Simulation summary

Crystal, Symmetry, Case, Theory, Remark, Largest local magnetic moment (spin contribution) [μ_B], expt.
BaY₃Ru, -, "thin (001)-oriented layer, about 13 Å thick (on the ordered crystal's own axes), with La for the outermost Ba", vdW-DF-cx, "doubtful: the run may have ended in a false, metastable or unconverged electronic or spin state", 0.003, -
FeNb₂O₆ (iron(II) niobate), C2/m, "(010) surface plane, 5.6 Å film", r2SCAN, -, 3.528, -
AgNi₂GaF₈, Cmmm, -, r2SCAN, -, 1.758, -
NiTl₂OsO₆, Fm3̄m, -, r²SCAN+rVV10, not the ground state, 1.735, -
Ca₄IrO₆, R3̄c, -, LDA, -, 0.534, "ordered moment = 0.42 μB (for Ir, taking the moments' arrangement from a calculation, at 4 K, by neutron diffraction, on a powder)"
GdWO₄Cl, C2/m, -, HLE17, -, 6.653, -
Ba3SrNb2O9, P-3m1, "Re substituting for Nb, 16.7% Re", r2SCAN, "doubtful: differences from other cells or methods may come from unequal k-meshes, smearings or other settings", 0.977, -
FeC₆N₆H₈O₂, C2/m, -, rVV10, -, 3.492, -